Calculated properties

the tin lead silicide SnPbSi in Cm was studied in PET-MAD-S 1.6 (machine-learned potential) (remark: without LO-TO splitting), where its top zone-centre optical mode equals 321 cm-1.
Nb2CN in P-3m1 (+1% biaxial strain in the (0001) plane) was studied in DFT (PBEsol) (remark: without LO-TO splitting), where its top zone-centre optical mode equals 721 cm-1.
Within PET-OMat-S (machine-learned potential), magnesium germanium nitride in R3m ((0001) in-plane biaxial strain of +1.5%, no out-of-plane cell relaxation) (remark: without LO-TO splitting) is found to have a top zone-centre optical mode of 768 cm-1.
the barium titanium hafnium oxide BaTi$_{2}$HfO$_{6}$ in P4/mmm was studied in MACE-MPA-0 (machine-learned potential) (remark: without LO-TO splitting), where its top zone-centre optical mode equals 777 cm-1.
Within PET-MAD-S 1.6+D3(BJ) (machine-learned potential), disilicon dinitride oxide in Cmc2$_{1}$ (+1% uniaxial deformation along [100]) (remark: without LO-TO splitting) is found to have a top zone-centre optical mode of 1046 cm-1.
In2Al2PBi3 in Pmm2 was studied in PET-MAD-S 1.6 (machine-learned potential) (remark: without LO-TO splitting), where its top zone-centre optical mode equals 371 cm-1.
Within DFT (PBEsol), gray tin (tin) ((001) in-plane biaxial strain of +1.5%, no out-of-plane cell relaxation) (remark: without LO-TO splitting) is found to have a top zone-centre optical mode of 175 cm-1. Experimentally, Sn (diamond cubic (alpha-Sn), Fd-3m) has a highest zone-centre phonon of 198 cm⁻¹ (film, 300 K, Raman spectroscopy).
MoSeTe in P6$_{3}$mc was studied in PBE+D3(BJ) (remark: without LO-TO splitting), where its top zone-centre optical mode equals 321 cm-1.